FeB-type TiSi [Pnma] (+3% uniaxial strain along [001]) was studied in PET-OMat-S (machine-learned potential), where its volume equals 15.2 Å³/atom.
monoclinic Se [C2/m] was studied in TPSS, where its mean Fermi velocity equals 5.525 10⁵ m/s.
Within SevenNet-0 (machine-learned potential), triclinic cadmium mercury selenide CdHg5Se6 [P1] is found to have a volume of 28.8 Å³/atom.
Within PBE, monoclinic Hf3SiO8 [C2/m] is found to have a hole mass (harmonic mean over directions) of 2.410 m_e.
Within rigid-ion Morse (force field), Ba2ZrTiO6 [Fm-3m] (+1.6% biaxial strain in the (110) plane) is found to have a volume of 14.0 Å³/atom.
tetragonal platinum palladium antimonide Pt3Pd3Sb2 [I-4m2] was studied in PBEsol, where its volume equals 16.1 Å³/atom.
sulvanite-type TaCu3Se4 (uniaxial [111] strain of +2.4%) was studied in optB88-vdW, where its mean electron effective mass equals 1.11 m_e.
tetragonal Cs-Mn-Bi compound CsMnBi [P4/nmm] was studied in r2SCAN, where its volume equals 36.6 Å³/atom.
Within PBE+D3(BJ), rhombohedral ReSTe [R3m] (at a pressure of 2 GPa) is found to have a density of states within about 0.2 eV of the Fermi level of 0.719 states/eV per atom and a mean Fermi velocity of 3.364 10⁵ m/s.
Within LDA, CuAu-ordered GaAlAs2 is found to have a volume of 22.2 Å³/atom.
zinc-blende ZnSe [F-43m] (under biaxial strain of +2% in the (111) plane) was studied in PBE, where its volume equals 24.3 Å³/atom. Measurements on unstrained ZnSe (F-43m) find a volume of 22.76 Å³/atom (diffraction).
Within PBE, trigonal Pb3SSe2 [P-3m1] (remark: doubtful) is found to have a mean electron effective mass of 0.13 m_e.
trigonal sodium lithium sulfide Na3LiS4 [P-3m1] (under biaxial strain of +2.4% in the (0001) plane) was studied in SevenNet-l3i5+D3(BJ) (machine-learned potential), where its energy relative to the unstrained cell equals 4.701 meV/atom and its mean in-plane stress, positive in tension equals 1.523 GPa.
Within GW (G0W0@PBE), trigonal Zn2CdSSe2 [P3m1] (at a pressure of 1 GPa) is found to have a calculated band gap of 2.01 eV.
LaPtSb [P-6m2] was studied in PET-MAD-S 1.6 (machine-learned potential), where its shear modulus (Hill average) equals 27.54 GPa, its Young's modulus (Hill average) equals 74.40 GPa, its elastic constant C11 equals 149.6 GPa, its elastic constant C12 equals 114.1 GPa, its elastic constant C13 equals 42.40 GPa and its elastic constant C33 equals 99.96 GPa.
Within SCAN, rhombohedral AlGaAsSb [R3m] is found to have a hole mass (harmonic mean over directions) of 0.124 m_e.
Within r2SCAN, monoclinic yttrium hafnium titanium oxide Y2HfTiO7 [Cm] (at a pressure of 2.5 GPa) is found to have a lattice constant a of 25.52 Å, a lattice constant b of 3.715 Å, a lattice constant c of 5.755 Å, a density of 6.294 g/cm³, a mean distance to the nearest neighbour of 1.981 Å and a shortest distance from Y to its first shell of neighbours of 2.178 Å.
hexagonal BN [P-6m2] (under biaxial strain of -2.4% in the (0001) plane) was studied in r2SCAN+rVV10, where its lowest optical phonon at the zone centre (negative if imaginary) equals 54.01 cm⁻¹.
rhombohedral lanthanum scandium bismuth oxide LaSc2BiO6 [R32] was studied in PBE, where its calculated smallest direct gap equals 1.873 eV.
Within PBE, monoclinic Zn3CdSe3Te [Cm] (uniaxial [010] strain of -1.2%) is found to have a uniaxial stress, positive in tension of -0.717 GPa.
orthorhombic GeSiO4 [Cmmm] was studied in PBE, where its volume equals 8.9 Å³/atom.
CdCrS2 [R3m] (on the lattice of CdCrSe2) was studied in r2SCAN, where its net magnetic moment equals 1.00 μB/atom.
WMoSe4 [P21/m] (-2.4% uniaxial strain along [100]) was studied in PBE+D3(BJ), where its longest distance from Mo to its first shell of neighbours equals 2.767 Å and its mean transverse strain equals 0.670 %.
Within AM05, hexagonal zirconium chromium nitride ZrCrN2 [P-6m2] is found to have a net magnetic moment of 0.42 μB/atom.